[PBEsol] Sn2SSe (R-3m, rhombohedral), constrained to the Pb2SSe lattice: shear modulus (VRH average) = 27.91 GPa, modulus of elasticity (Hill average) = 68.26 GPa, elastic stiffness coefficient c11 = 75.86 GPa, elastic stiffness coefficient c12 = 20.08 GPa, elastic stiffness coefficient c13 = 27.57 GPa, elastic stiffness coefficient c33 = 67.38 GPa
[PET-OMat-S (machine-learned potential)] IrPdNiSi6 (Imm2): shear modulus (VRH average) = 22.92 GPa, modulus of elasticity (Hill average) = 65.41 GPa, νH = 0.427, vL (polycrystal) = 5.259 km s⁻¹, vt (polycrystal) = 1.879 km s⁻¹, Debye temperature from elastic wave velocities = 258.0 K
[PBE] rutile ferrous fluoride (P4_2/mnm, tetragonal): shear modulus (VRH average) = 31.64 GPa, modulus of elasticity (Hill average) = 85.51 GPa, largest single-site spin moment (m_max) = 3.313 Bohr magnetons, νH = 0.351, vL (polycrystal) = 5.760 km s⁻¹ [experiment: ordered moment 4.05 μB (rutile, powder, for Fe, neutron diffraction)]
[PET-OMAD-S (machine-learned potential)] In2Al8P5Sb5 (Cm): shear modulus (VRH average) = 29.43 GPa, modulus of elasticity (Hill average) = 76.02 GPa, νH = 0.291, Vickers hardness predicted by an empirical model = 4.445 GPa, vL (polycrystal) = 5.014 km s⁻¹, vt (polycrystal) = 2.720 km s⁻¹
[SevenNet-0 (machine-learned potential)] Mn6CuZnN2 (P4/mmm, tetragonal): shear modulus (VRH average) = 50.46 GPa, modulus of elasticity (Hill average) = 132.2 GPa, elastic stiffness coefficient c11 = 196.6 GPa, elastic stiffness coefficient c12 = 74.54 GPa, elastic stiffness coefficient c13 = 71.51 GPa, elastic stiffness coefficient c33 = 214.1 GPa
[PET-OMat-S+D3(BJ) (machine-learned potential)] Sb2Te3 (R-3m): shear modulus (VRH average) = 15.22 GPa, modulus of elasticity (Hill average) = 38.05 GPa, elastic stiffness coefficient c11 = 54.83 GPa, elastic stiffness coefficient c12 = 12.39 GPa, elastic stiffness coefficient c13 = 19.81 GPa, elastic stiffness coefficient c33 = 26.09 GPa [experiment: shear modulus 18 GPa (polycrystal, 300 K, resonant ultrasound), Young's modulus 45 GPa (polycrystal, 300 K, resonant ultrasound)]
[MACE-MPA-0 (machine-learned potential)] Hf3ZrO8 (P1, triclinic): shear modulus (VRH average) = 100.3 GPa, modulus of elasticity (Hill average) = 258.2 GPa, νH = 0.287, vL (polycrystal) = 6.055 km s⁻¹, vt (polycrystal) = 3.309 km s⁻¹, Debye temperature from elastic wave velocities = 488.1 K
[MACE-MPA-0 (machine-learned potential)] Ge3SSe2 (P-3m1, trigonal): shear modulus (VRH average) = 32.81 GPa, modulus of elasticity (Hill average) = 84.08 GPa, elastic stiffness coefficient c11 = 106.0 GPa, elastic stiffness coefficient c12 = 34.76 GPa, elastic stiffness coefficient c13 = 51.65 GPa, elastic stiffness coefficient c33 = 88.28 GPa
[PET-MAD-S 1.6 (machine-learned potential)] Zn3PAs (Cmme, orthorhombic): shear modulus (VRH average) = 34.58 GPa, modulus of elasticity (Hill average) = 89.60 GPa
[PBE+D3(BJ)] In3NAs2 (I-4m2, tetragonal): shear modulus (VRH average) = 26.59 GPa, modulus of elasticity (Hill average) = 70.61 GPa, elastic stiffness coefficient c11 = 113.7 GPa, elastic stiffness coefficient c12 = 39.84 GPa, elastic stiffness coefficient c13 = 55.75 GPa, elastic stiffness coefficient c33 = 85.54 GPa
[PET-OMAD-S (machine-learned potential)] zinc telluride (F-43m, cubic): shear modulus (VRH average) = 23.34 GPa, modulus of elasticity (Hill average) = 60.43 GPa, elastic stiffness coefficient c11 = 68.78 GPa, elastic stiffness coefficient c12 = 39.16 GPa, elastic stiffness coefficient c44 = 31.66 GPa, νH = 0.295 [experiment: shear modulus 23.5 GPa, Young's modulus 61.1 GPa, C11 72.2 GPa (cubic), C12 40.7 GPa (cubic), C44 30.8 GPa (cubic), Poisson's ratio 0.3]
[MACE-MPA-0 (machine-learned potential)] Ca2TiMnO6 (P4/mmm) (remark: not the ground state): shear modulus (VRH average) = 95.90 GPa, modulus of elasticity (Hill average) = 241.8 GPa, elastic stiffness coefficient c11 = 313.1 GPa, elastic stiffness coefficient c12 = 89.24 GPa, elastic stiffness coefficient c13 = 99.16 GPa, elastic stiffness coefficient c33 = 315.1 GPa